Calculated properties

| Compound | Space group | System | Functional | Remark | Result | experimental value |
|---|---|---|---|---|---|---|
| Bi₂SeTe₂ | - | 2D form, uniaxial strain εyy = +2%, y in-plane and ⊥ shortest lattice vector | GGA-PBEsol | doubtful | electron affinity χ 5.11 eV | - |
| MgGe2ZrO5 | P3m1 | +1.5% biaxial strain in the (0001) plane | rVV10 | - | electron effective mass 0.84 m0 | - |
| willemite-II Si₃N₄ | - | - | GGA-PBE | - | unit-cell parameter a 6.489 Å; crystallographic density Dx 3.409 g cm⁻³; mean nearest-neighbour (NN) spacing 1.756 Å; minimum pair distance r_min around Si sites 1.756 Å | Si3N4 (phase not stated): density = 3.18 g/cm³ (ceramic, >99% pure) |
| Al₄SbAs₃ | Amm2, #38 | - | GGA-PBE | - | directionally averaged hole effective mass (harmonic mean) 0.212 m0 | - |
| In₂GaAs₃ | Imm2, #44 | - | PET-OMAD-S+D3(BJ) (machine-learned potential) | without LO-TO splitting | highest phonon wavenumber at q = 0 (without LO–TO splitting) 257 cm^-1 | - |
| NiSi2 | Fm-3m | +2.4% biaxial strain in the (001) plane, other dimensions held | GGA-PBEsol | - | density of electronic states g(E) within roughly 0.2 eV on either side of the Fermi level 0.321 states/eV per atom; mean Fermi speed 6.962 10⁵ m/s | - |
| CaMgSi | Pnma, #62 | -1.5% (001) biaxial strain | HSE | doubtful: the step to a band edge, which was taken from another method's bands, may not hold here | calculated Eg 0.22 eV | unstrained CaMgSi (Pnma): band gap = 0.26 eV (photoemission) |
| HfTi₂O₆ | C2, #5 | - | GGA-PBEsol | - | E_form -3.12 eV per atom | - |